We ran AM05 on NbW3S4Se4 [Pm, monoclinic] (remark: doubtful) and found that its near-Fermi-level density of states (DOS, window half-width ≈ 0.4 eV) is 0.246 states/eV per atom.
When ordered Hf0.25Zr0.5Ti0.25N [Imma, orthorhombic] (Imma order with 62% unlike pairs) is calculated with PBE, the near-Fermi-level density of states (DOS, window half-width ≈ 0.4 eV) is 0.386 states/eV per atom and the energy relative to the ordered Cmmm structure is -6.506 meV atom⁻¹.
When bixbyite divanadium trioxide is calculated with r²SCAN, the near-Fermi-level density of states (DOS, window half-width ≈ 0.4 eV) is 0.511 states/eV per atom, the degree of spin polarisation around E_F is 99.99 % and the largest local magnetic moment (spin contribution) is 1.619 μ_B. When V2O3 (Ia-3) is measured, the ordered moment is 0.71 μB (cubic bixbyite, for V, 4 K, neutron powder diffraction).
When Pt7NiGe4Si4 [Pm, monoclinic] (+1.5% biaxial strain in the (001) plane) is calculated with PBE, the near-Fermi-level density of states (DOS, window half-width ≈ 0.4 eV) is 0.287 states/eV per atom, the strain energy is 4.507 meV atom⁻¹ and the direction-averaged in-plane stress σ_ip (positive for tension) is 3.053 GPa.
We ran LAK on ordered TiW0.5Mo0.5Al6 [I4/mmm, tetragonal] and found that its near-Fermi-level density of states (DOS, window half-width ≈ 0.4 eV) is 0.241 states/eV per atom.
When ordered NbS0.5SeTe0.5 [P3m1, trigonal] (P3m1 order with 8% unlike pairs) is calculated with LDA, the near-Fermi-level density of states (DOS, window half-width ≈ 0.4 eV) is 0.786 states/eV per atom.
We ran vdW-DF-C09 on Ni3Ag2Cu3In4 [P3m1, trigonal] and found that its near-Fermi-level density of states (DOS, window half-width ≈ 0.4 eV) is 0.451 states/eV per atom.
We ran revPBE on HfWTi2O8 [C222, orthorhombic] (+2% biaxial strain in the (001) plane) and found that its near-Fermi-level density of states (DOS, window half-width ≈ 0.4 eV) is 0.449 states/eV per atom, its degree of spin polarisation around E_F is 69.90 % and its largest local magnetic moment (spin contribution) is 0.694 μ_B.
We ran rSCAN on Ti2Se3Te [P-3m1] (on the lattice of Hf2Se3Te) (remark: doubtful) and found that its near-Fermi-level density of states (DOS, window half-width ≈ 0.4 eV) is 0.330 states/eV per atom.
We ran vdW-DF-C09 on Fe9PtPd2 [P4/mmm, tetragonal] (+1% biaxial strain in the (001) plane) and found that its near-Fermi-level density of states (DOS, window half-width ≈ 0.4 eV) is 1.120 states/eV per atom, its degree of spin polarisation around E_F is -50.20 % and its largest local magnetic moment (spin contribution) is 2.713 μ_B.
When cubic germanium(II) telluride [Fm-3m, cubic] (-3% biaxial strain in the (001) plane) is calculated with r²SCAN, the near-Fermi-level density of states (DOS, window half-width ≈ 0.4 eV) is 0.170 states/eV per atom.
When Ta2MoO8 [Cmmm, orthorhombic] is calculated with PBEsol (remark: doubtful), the near-Fermi-level density of states (DOS, window half-width ≈ 0.4 eV) is 0.057 states/eV per atom.
When HfMoSi [Pnma, orthorhombic] (+3% biaxial strain in the (001) plane) is calculated with PBEsol (remark: doubtful: the average over energy may be far from the value at the Fermi level itself, and can even change the other way), the near-Fermi-level density of states (DOS, window half-width ≈ 0.4 eV) is 0.446 states/eV per atom.
When Hf4Ni3P8 [P-4m2, tetragonal] is calculated with r²SCAN, the near-Fermi-level density of states (DOS, window half-width ≈ 0.4 eV) is 0.362 states/eV per atom.
When Au2PdSn3 [R-3c, rhombohedral] is calculated with PBE, the near-Fermi-level density of states (DOS, window half-width ≈ 0.4 eV) is 0.364 states/eV per atom.
We ran LDA on Pt2GeSi [Pmc21] (-0.75% uniaxial strain along [010]) and found that its near-Fermi-level density of states (DOS, window half-width ≈ 0.4 eV) is 0.249 states/eV per atom, its strain energy is 0.603 meV atom⁻¹ and its uniaxial stress σ (positive in tension) is -1.364 GPa.
When HfPb5C3Ge3 [P3m1, trigonal] is calculated with PBEsol, the near-Fermi-level density of states (DOS, window half-width ≈ 0.4 eV) is 0.475 states/eV per atom.
We ran optB88-vdW on WMo2ReS8 [Pmm2, orthorhombic] (+0.75% uniaxial strain along [001]) and found that its near-Fermi-level density of states (DOS, window half-width ≈ 0.4 eV) is 0.245 states/eV per atom, its strain energy is 0.549 meV atom⁻¹ and its uniaxial stress σ (positive in tension) is 1.256 GPa.
We ran PBEsol on LuNi4P2 [P42/mnm, tetragonal] (+1.5% biaxial strain in the (100) plane) and found that its near-Fermi-level density of states (DOS, window half-width ≈ 0.4 eV) is 0.685 states/eV per atom, its strain energy is 4.749 meV atom⁻¹ and its direction-averaged in-plane stress σ_ip (positive for tension) is 4.132 GPa.
We ran r²SCAN on WSiC2 [Cm, monoclinic] (remark: doubtful: the average over energy may be far from the value at the Fermi level itself, and can even change the other way) and found that its near-Fermi-level density of states (DOS, window half-width ≈ 0.4 eV) is 0.321 states/eV per atom.
We ran LAK on Ta2V3Si [P63/mmc] (+4.5% biaxial strain in the (0001) plane) and found that its near-Fermi-level density of states (DOS, window half-width ≈ 0.4 eV) is 0.883 states/eV per atom.
When RuCoAl2 [P4mm, tetragonal] is calculated with revTPSS, the near-Fermi-level density of states (DOS, window half-width ≈ 0.4 eV) is 0.565 states/eV per atom.
When ZnCdGeO3 [P4mm] is calculated with LDA, the near-Fermi-level density of states (DOS, window half-width ≈ 0.4 eV) is 0.182 states/eV per atom.
We ran PBE+D3(BJ) on ordered SnS1.25Te0.75 [Cm, monoclinic] and found that its near-Fermi-level density of states (DOS, window half-width ≈ 0.4 eV) is 0.206 states/eV per atom.